{"formula": "CuPt-ordered InGaP2(11-20) slab", "sg": "R3m", "case": "thickness t = 4.0 Å", "xc": "PBEsol+D3(BJ)", "remark": "doubtful: it includes the strain energy of another functional's geometry", "surface energy [J/m2]": 0.8}
{"formula": "Co3Ge2", "sg": "P-6m2", "case": "As_Ge (8-fold site), 1/12 substitution", "xc": "DFT-PBE", "unit cell dimension a [Å]": 3.930, "c-axis length [Å]": 4.869, "doped-site bond distance d_avg, averaged over the 8 nearest neighbours [Å]": 2.507, "relative change in mean atomic volume [%]": 0.046}
{"formula": "Al4P2AsSb", "sg": "R3m", "xc": "hybrid DFT (HSE06)", "calculated smallest direct gap [eV]": 1.369}
{"formula": "Li3Al2GaO6", "sg": "C2/m", "case": "Ga_Al^×, 48-atom cell, chemical potentials of the pure elements", "xc": "TPSS", "remark": "doubtful: it includes the strain energy of another functional's geometry", "defect formation energy [eV]": 3.2}
{"formula": "alpha-gallium oxide(0001) slab", "case": "thickness t = 6.7 Å", "xc": "rev-vdW-DF2", "E_vac − E_CBM [eV]": 4.2, "observed": "Ga2O3 (C2/m): electron affinity 4 eV"}
{"formula": "GeSiO4", "sg": "Pmn21", "case": "(100) surface, 7.0 Å film", "xc": "revPBE+D3(BJ)", "E_vac − E_CBM [eV]": 5.9}
{"formula": "Y2TaNbO8", "sg": "C2", "case": "Br_O (site 1 of 4), 1/16 substitution", "xc": "DFT (LDA)", "calculated maximum gap around the Fermi energy [eV]": 3.061, "calculated occupied-unoccupied gap [eV]": 0.279}
{"formula": "Ba2SnO4", "sg": "Pbam", "case": "In substituting for Sn, 1 in 4", "xc": "B3LYP", "calculated occupied-unoccupied gap [eV]": 0.000}
{"formula": "YCI", "sg": "C2/m", "case": "isolated sheet, 2-layer-thick film", "xc": "r2SCAN+rVV10", "calculated bandgap energy [eV]": 0.0, "observed": "bulk YCI (C2/m): band gap 0 eV (a metal, no gap)"}
{"formula": "ZrMoS4", "sg": "Cm", "xc": "PBE+D3(BJ)", "cell volume per atom [A^3/atom]": 19}
{"formula": "Co4AlGa3", "sg": "Im-3m", "xc": "DFT (LDA)", "near-Fermi-level density of states (DOS, window half-width ≈ 0.4 eV) [states/eV per atom]": 0.515, "ΔH_mix relative to CoGa (Pm-3m) and CoAl (Pm-3m) [meV atom⁻¹]": -2.929}
{"formula": "vaesite (nickel disulfide)", "case": "Ni_S^×, 24 atoms/cell", "xc": "DFT-PBEsol", "near-Fermi-level density of states (DOS, window half-width ≈ 0.4 eV) [states/eV per atom]": 0.738}
{"formula": "alpha-quartz germanium dioxide(0001) slab", "case": "thickness t = 11.3 Å", "xc": "HSE06@PBE", "E_vac − E_VBM [eV]": 9.6}
{"formula": "W2CuAl5", "sg": "Cmmm", "case": "at a (110) biaxial strain of +1.6%", "xc": "DFT-PBE", "near-Fermi-level density of states (DOS, window half-width ≈ 0.4 eV) [states/eV per atom]": 0.180}
{"formula": "Ge3SiO8", "sg": "C2", "case": "V_Ge^× (site 2 of 2), 24-atom cell, chemical potentials of the pure elements", "xc": "r2SCAN+rVV10", "remark": "doubtful: it includes the strain energy of another functional's geometry", "defect formation energy [eV]": 12.0}
{"formula": "WMoSe4", "sg": "P-1", "case": "Bi_Mo, 1/4 substitution", "xc": "PBE+D3(BJ)", "remark": "doubtful", "total spin magnetic moment of the cell [μB]": 0.240, "largest local magnetic moment (spin contribution) [μB]": 0.041}
{"formula": "Al3PAs2(11-20) slab", "sg": "P3m1", "case": "thickness t = 5.9 Å", "xc": "vdW-DF-cx", "E_vac − E_VBM [eV]": 5.3}
{"formula": "fcc cobalt", "xc": "DFT-PBE", "near-Fermi-level density of states (DOS, window half-width ≈ 0.4 eV) [states/eV per atom]": 1.132, "spin polarization near the Fermi level [%]": -68.58, "largest local magnetic moment (spin contribution) [μB]": 1.717, "observed": "Co (cubic close-packed (fcc), nanocrystalline, Fm-3m): ordered moment 1.8 μB (film, 21.6 nm, for Co, 300 K, SQUID magnetometry)"}
{"formula": "Al3InAsSb3", "sg": "R3m", "xc": "DFT-PBE", "remark": "doubtful: it includes the strain energy of another functional's geometry", "ΔE_f [eV atom⁻¹]": -0.2}
{"formula": "MgZn3O4(11-20) slab", "sg": "R3m", "case": "thickness t = 6.5 Å", "xc": "DFT-PBEsol", "⟨d_NN⟩ [Å]": 1.902, "vertical distance between the film's topmost and bottommost nuclei [Å]": 4.888, "shortest interatomic distance [Å]": 1.847}
{"formula": "PtPdSe4", "sg": "P21/c", "case": "(010) surface, 5.9 Å film", "xc": "DFT-PBE", "E_vac − E_CBM [eV]": 4.2}
{"formula": "wurtzite lithium fluoride", "xc": "DFT (r2SCAN)", "calculated maximum gap around the Fermi energy [eV]": 8.697, "calculated occupied-unoccupied gap [eV]": 8.697, "observed": "LiF (rock salt, Fm-3m): band gap 13.7 eV (mostly low-temperature values)"}
{"formula": "WMoC2", "sg": "P-3m1", "case": "(10-10) surface, 10.1 Å film", "xc": "DFT-PBEsol", "near-Fermi-level density of states (DOS, window half-width ≈ 0.2 eV) [states/eV per atom]": 0.392}
{"formula": "Si6Ge5Sn", "sg": "P3m1", "case": "B_Si (site 3 of 6), 1/18 substitution", "xc": "DFT-PBEsol", "energy of substitution [eV]": 0.8}
{"formula": "Pt3Ge(010) slab", "sg": "C2/m", "case": "thickness t = 3.9 Å", "xc": "DFT-PBE", "remark": "doubtful: it includes the strain energy of another functional's geometry", "surface energy [J/m2]": 1.7}
{"formula": "RuNi2Si6", "sg": "Immm", "case": "(001) surface, 17.5 Å film", "xc": "DFT-PBE", "work function φ [eV]": 4.9}
{"formula": "hafnium titanate(010) slab", "sg": "P21212", "case": "thickness t = 10.1 Å", "xc": "rSCAN", "E_vac − E_VBM [eV]": 7.1}
{"formula": "InGaAl2Sb4", "sg": "Pmm2", "xc": "PBE+D3", "calculated maximum gap around the Fermi energy [eV]": 0.361, "calculated occupied-unoccupied gap [eV]": 0.361}
{"formula": "PtTe(10-10) slab", "sg": "P63/mmc", "case": "thickness t = 18.3 Å", "xc": "DFT (r2SCAN)", "remark": "doubtful: it includes the strain energy of another functional's geometry", "surface energy [J/m2]": 0.4}
{"formula": "A-type yttrium oxide", "case": "La_Y, 1/18 substitution", "xc": "optB86b-vdW", "calculated maximum gap around the Fermi energy [eV]": 4.100, "calculated occupied-unoccupied gap [eV]": 4.100, "observed": "undoped Y2O3 (cubic, Ia-3): band gap 5.6 eV"}
{"formula": "ZrGeHf4O12", "sg": "I222", "xc": "DFT (r2SCAN)", "ΔE_f [eV atom⁻¹]": -3.2}
{"formula": "orthorhombic tridymite (silica)", "sg": "C2221", "case": "(110) face, thickness t = 13.2 Å", "xc": "MACE-MPA-0 (machine-learned potential)", "surface energy [J/m2]": 1.7, "observed": "SiO2 (amorphous, fused silica): mean surface energy 0.3 J/m² (approximate, solid-vapour)"}